Computed values

Experimentally, Na2Pd(NO3)4 (P21/c) has a volume of 13.06 Å³/atom (diffraction).
Task: estimate the DFT (r2SCAN) result for monoclinic Na$_{2}$Pd(NO$_{3}$)$_{4}$ [P2$_{1}$/c, #14].
Answer: mean atomic volume 13.0 Å³ per atom

Q: What does r2SCAN+rVV10 give for orthorhombic Rb$_{3}$ZnBr$_{6}$ [Cmc2$_{1}$, #36]?
A: The mean atomic volume is 39.0 Å³ per atom.

Task: estimate the DFT (r2SCAN) result for orthorhombic TiCu$_{6}$Zn$_{6}$ [Immm, #71].
Answer: mean atomic volume 13.2 Å³ per atom

Q: What does DFT (r2SCAN) give for monoclinic Mg$_{3}$Sc$_{2}$TaN$_{6}$ [C2/m, #12]?
A: The mean atomic volume is 10.8 Å³ per atom.

Measurements on C4H10BaN8O6 (P-1) find a volume of 10.22 Å³/atom (153 K, diffraction).
Task: estimate the r2SCAN+rVV10 result for triclinic C$_{4}$H$_{10}$BaN$_{8}$O$_{6}$ [P$\bar{1}$, #2].
Answer: mean atomic volume 9.8 Å³ per atom

Task: estimate the DFT (r2SCAN) result for orthorhombic Ag$_{5}$Au$_{6}$Ge [Immm, #71].
Answer: mean atomic volume 17.4 Å³ per atom

Q: What does r2SCAN+U give for orthorhombic RaCoO$_{2}$Br [Cmcm, #63]?
A: The mean atomic volume is 23.5 Å³ per atom.

Task: estimate the DFT (r2SCAN) result for tetragonal Ba$_{2}$CaGa$_{3}$Sn$_{4}$ [P$\bar{4}$m2, #115].
Answer: mean atomic volume 29.4 Å³ per atom

Q: What does DFT (r2SCAN) give for rhombohedral LaGe$_{3}$ [R$\bar{3}$m, #166]?
A: The mean atomic volume is 22.0 Å³ per atom.

Q: What does r2SCAN+U give for orthorhombic KLuCoO$_{3}$ [Cmcm, #63]?
A: The mean atomic volume is 15.7 Å³ per atom.

Q: What does r2SCAN+rVV10 give for monoclinic RbSrPS$_{4}$ [P2$_{1}$/m, #11]?
A: The mean atomic volume is 26.5 Å³ per atom.

Q: What does DFT (r2SCAN) give for monoclinic Zn$_{5}$GaAl$_{6}$ [P2/m, #10]?
A: The mean atomic volume is 15.5 Å³ per atom.

Task: estimate the DFT (r2SCAN) result for tetragonal WMnPd$_{6}$ [P4/mmm, #123].
Answer: mean atomic volume 14.9 Å³ per atom

Task: estimate the DFT (r2SCAN) result for orthorhombic Ba$_{3}$Ag$_{4}$Ge$_{4}$ [Immm, #71].
Answer: mean atomic volume 26.1 Å³ per atom

Task: estimate the DFT (r2SCAN) result for BaPdAgIn [R3m].
Answer: mean atomic volume 27.4 Å³ per atom

Task: estimate the r2SCAN+rVV10 result for LaNdCl6 [P-6].
Answer: mean atomic volume 25.7 Å³ per atom

Task: estimate the DFT (r2SCAN) result for tetragonal NiRhPdSn [I$\bar{4}$m2, #119].
Answer: mean atomic volume 14.8 Å³ per atom

Task: estimate the DFT (r2SCAN) result for cubic TiMnFeSi [F$\bar{4}$3m, #216].
Answer: mean atomic volume 11.5 Å³ per atom

Q: What does DFT (r2SCAN) give for orthorhombic Sr$_{2}$IrZn [Amm2, #38]?
A: The mean atomic volume is 27.8 Å³ per atom.

Task: estimate the DFT (r2SCAN) result for Y3Cu2Si3 [Cmcm].
Answer: mean atomic volume 19.6 Å³ per atom

Task: estimate the DFT (r2SCAN) result for orthorhombic LaPdGeSi [Cmcm, #63].
Answer: mean atomic volume 20.4 Å³ per atom

Task: estimate the DFT (r2SCAN) result for PdCd2In [P63/mmc].
Answer: mean atomic volume 20.2 Å³ per atom

Q: What does DFT (r2SCAN) give for Hf2RuPt5 [Pbam]?
A: The mean atomic volume is 15.8 Å³ per atom.

Task: estimate the DFT (r2SCAN) result for monoclinic Cr$_{2}$SbS$_{2}$ [P2$_{1}$/m, #11].
Answer: mean atomic volume 19.9 Å³ per atom

Task: estimate the DFT (r2SCAN) result for monoclinic Rh$_{8}$Pt$_{2}$Sn [C2/m, #12].
Answer: mean atomic volume 14.5 Å³ per atom

Task: estimate the DFT (r2SCAN) result for NaZnVO4 [I-4].
Answer: mean atomic volume 15.2 Å³ per atom

Q: What does r2SCAN+rVV10 give for cubic Na$_{6}$PbBr$_{8}$ [Fm$\bar{3}$m, #225]?
A: The mean atomic volume is 27.8 Å³ per atom.

Task: estimate the DFT (r2SCAN) result for monoclinic V$_{4}$Mo$_{2}$In$_{3}$C$_{3}$ [C2/c, #15].
Answer: mean atomic volume 13.7 Å³ per atom

Task: estimate the r2SCAN+U result for monoclinic Li$_{2}$W(PO$_{4}$)$_{2}$ [P2$_{1}$/c, #14].
Answer: mean atomic volume 11.7 Å³ per atom

Q: What does DFT (r2SCAN) give for Hf3Co2Au [P4/mmm]?
A: The mean atomic volume is 17.1 Å³ per atom.

Q: What does DFT (r2SCAN) give for orthorhombic BaPdGa$_{4}$ [Pmma, #51]?
A: The mean atomic volume is 21.7 Å³ per atom.

Q: What does DFT (r2SCAN) give for orthorhombic Sc$_{2}$TiAl$_{3}$ [Imma, #74]?
A: The mean atomic volume is 18.2 Å³ per atom.